Task: estimate the r2SCAN and r2SCAN+rVV10 result for SnTe2S6 (space group C2/m) (remark: has imaginary modes).
Answer: clamped-ion dielectric permittivity ε(∞) 11.2, refractive index n 3.34, optical birefringence 1.242, below-bandgap Fresnel reflectance 0.291, electronic part of the polarisability (αel) 40.4 Å³ per formula unit and highest polar longitudinal optical phonon frequency 332 cm⁻¹

Task: estimate the r2SCAN result for SrLaInO4 (space group Pca21).
Answer: clamped-ion dielectric permittivity ε(∞) 4.03, ε_ionic 13.8, refractive index n 2.01, optical birefringence 0.004, below-bandgap Fresnel reflectance 0.112 and electronic part of the polarisability (αel) 13.1 Å³ per formula unit

Task: estimate the r2SCAN result for AgInF4 (space group P21/c).
Answer: clamped-ion dielectric permittivity ε(∞) 2.63, ε_ionic 10.2, refractive index n 1.62, optical birefringence 0.035, below-bandgap Fresnel reflectance 0.056 and electronic part of the polarisability (αel) 7.39 Å³ per formula unit

Task: estimate the HSE06 result for AgIn4AlSe8 (space group P-42m).
Answer: clamped-ion dielectric permittivity ε(∞) 6.54, refractive index n 2.56, optical birefringence 0.020, below-bandgap Fresnel reflectance 0.192 and electronic part of the polarisability (αel) 60.0 Å³ per formula unit

Q: What does r2SCAN and r2SCAN+rVV10 give for BaSn4Te5 (space group Immm) (remark: has imaginary modes)?
A: The clamped-ion dielectric permittivity ε(∞) is 26.3, the refractive index n is 5.13, the optical birefringence is 0.900, the below-bandgap Fresnel reflectance is 0.454, the electronic part of the polarisability (αel) is 73.0 Å³ per formula unit and the highest polar longitudinal optical phonon frequency is 169 cm⁻¹.

Task: estimate the r2SCAN result for Au2B2SeS3 (space group C2) (remark: has imaginary modes).
Answer: clamped-ion dielectric permittivity ε(∞) 9.44, refractive index n 3.07, optical birefringence 0.354, below-bandgap Fresnel reflectance 0.259, electronic part of the polarisability (αel) 23.6 Å³ per formula unit and highest polar longitudinal optical phonon frequency 663 cm⁻¹

Task: estimate the r2SCAN and r2SCAN+rVV10 result for CsSCN (space group Pnma).
Answer: clamped-ion dielectric permittivity ε(∞) 2.79, ε_ionic 2.25, refractive index n 1.67, optical birefringence 0.154, below-bandgap Fresnel reflectance 0.063 and electronic part of the polarisability (αel) 9.09 Å³ per formula unit

Task: estimate the HSE06 result for Lu2ZrO5 (space group Cmcm).
Answer: clamped-ion dielectric permittivity ε(∞) 3.49, refractive index n 1.87, optical birefringence 0.057, below-bandgap Fresnel reflectance 0.092 and electronic part of the polarisability (αel) 12.9 Å³ per formula unit

Task: estimate the r2SCAN+U and HSE06 result for SrNi2F6 (space group P-31m).
Answer: clamped-ion dielectric permittivity ε(∞) 2.17, ε_ionic 3.62, refractive index n 1.47, optical birefringence 0.027, below-bandgap Fresnel reflectance 0.037 and electronic part of the polarisability (αel) 8.36 Å³ per formula unit

Q: What does HSE06 give for PdAsO4 (space group Cm)?
A: The clamped-ion dielectric permittivity ε(∞) is 7.19, the refractive index n is 2.68, the optical birefringence is 0.584, the below-bandgap Fresnel reflectance is 0.209 and the electronic part of the polarisability (αel) is 10.6 Å³ per formula unit.

Task: estimate the r2SCAN and r2SCAN+rVV10 result for beta-V2O5.
Answer: clamped-ion dielectric permittivity ε(∞) 6.11, ε_ionic 22.8, refractive index n 2.47, optical birefringence 0.634, below-bandgap Fresnel reflectance 0.180 and electronic part of the polarisability (αel) 11.7 Å³ per formula unit
When V2O5 (Pmmn) is measured, the electronic permittivity is 4 and the refractive index is 2.42.

Q: What does HSE06 give for K2TiO3 (space group Cmcm)?
A: The clamped-ion dielectric permittivity ε(∞) is 2.99, the refractive index n is 1.73, the optical birefringence is 0.159, the below-bandgap Fresnel reflectance is 0.071 and the electronic part of the polarisability (αel) is 9.03 Å³ per formula unit.

Q: What does r2SCAN and HSE06 give for Cu3(OH)2F4 (space group P21/c)?
A: The clamped-ion dielectric permittivity ε(∞) is 2.69, the ε_ionic is 3.34, the refractive index n is 1.64, the optical birefringence is 0.082, the below-bandgap Fresnel reflectance is 0.059 and the electronic part of the polarisability (αel) is 9.56 Å³ per formula unit.

Task: estimate the r2SCAN result for CaZrO3 (space group R3c).
Answer: clamped-ion dielectric permittivity ε(∞) 4.14, ε_ionic 17.8, refractive index n 2.03, optical birefringence 0.040, below-bandgap Fresnel reflectance 0.116 and electronic part of the polarisability (αel) 8.08 Å³ per formula unit
Experimentally, CaZrO3 (orthorhombic perovskite, Pnma) has a refractive index of 2.06 (at 589 nm, greatest principal value).

Q: What does HSE06 give for NbVO4 (space group C2/m)?
A: The clamped-ion dielectric permittivity ε(∞) is 4.60, the refractive index n is 2.15, the optical birefringence is 0.084, the below-bandgap Fresnel reflectance is 0.133 and the electronic part of the polarisability (αel) is 10.0 Å³ per formula unit.

Q: What does r2SCAN give for Cs2LiNd(BO3)2 (space group Pbcm)?
A: The clamped-ion dielectric permittivity ε(∞) is 2.98, the ε_ionic is 6.97, the refractive index n is 1.73, the optical birefringence is 0.009, the below-bandgap Fresnel reflectance is 0.071 and the electronic part of the polarisability (αel) is 17.7 Å³ per formula unit.

Task: estimate the HSE06 result for ZnPdPt2O6 (space group Cmmm).
Answer: clamped-ion dielectric permittivity ε(∞) 7.14, refractive index n 2.67, optical birefringence 0.180, below-bandgap Fresnel reflectance 0.207 and electronic part of the polarisability (αel) 17.9 Å³ per formula unit

Task: estimate the r2SCAN+U and HSE06 result for cobaltkieserite (CoSO4·H2O).
Answer: clamped-ion dielectric permittivity ε(∞) 2.68, ε_ionic 4.08, refractive index n 1.64, optical birefringence 0.079, below-bandgap Fresnel reflectance 0.058 and electronic part of the polarisability (αel) 7.60 Å³ per formula unit
In the lab, CoSO4·H2O (C2/c) shows a refractive index of 1.639 (at 589 nm, single value).

Q: What does HSE06 give for Pb7Br2F12 (space group P-6)?
A: The clamped-ion dielectric permittivity ε(∞) is 3.71, the refractive index n is 1.93, the optical birefringence is 0.056, the below-bandgap Fresnel reflectance is 0.100 and the electronic part of the polarisability (αel) is 42.2 Å³ per formula unit.

Task: estimate the HSE06 result for Sr5SnSe6 (space group C2/m).
Answer: clamped-ion dielectric permittivity ε(∞) 5.63, refractive index n 2.37, optical birefringence 0.004, below-bandgap Fresnel reflectance 0.166 and electronic part of the polarisability (αel) 52.1 Å³ per formula unit

Q: What does HSE06 give for M'-YTaO4 (space group P2/c)?
A: The clamped-ion dielectric permittivity ε(∞) is 4.08, the refractive index n is 2.02, the optical birefringence is 0.084, the below-bandgap Fresnel reflectance is 0.114 and the electronic part of the polarisability (αel) is 8.90 Å³ per formula unit.

Task: estimate the HSE06 result for tetragonal BaC2 (space group I4/mmm).
Answer: clamped-ion dielectric permittivity ε(∞) 3.22, refractive index n 1.80, optical birefringence 0.119, below-bandgap Fresnel reflectance 0.081 and electronic part of the polarisability (αel) 7.06 Å³ per formula unit

Task: estimate the HSE06 result for spinel CdCr2S4.
Answer: clamped-ion dielectric permittivity ε(∞) 7.30, refractive index n 2.70, optical birefringence 0.000, below-bandgap Fresnel reflectance 0.211 and electronic part of the polarisability (αel) 22.0 Å³ per formula unit
Experimentally, CdCr2S4 (Fd-3m) has an electronic permittivity of 7 (normal cubic spinel, single crystal, 300 K, far-infrared reflectivity fit) and a refractive index of 2.84 (spinel, at 10000 nm, 298 K, ellipsometry).

Task: estimate the r2SCAN result for andalusite (Al2SiO5).
Answer: clamped-ion dielectric permittivity ε(∞) 2.66, ε_ionic 4.34, refractive index n 1.63, optical birefringence 0.014, below-bandgap Fresnel reflectance 0.058 and electronic part of the polarisability (αel) 7.27 Å³ per formula unit
Measurements on it find a refractive index of 1.64 (andalusite, at 589 nm, single value) and a size of the birefringence of 0.01 (andalusite, single crystal, at 589 nm).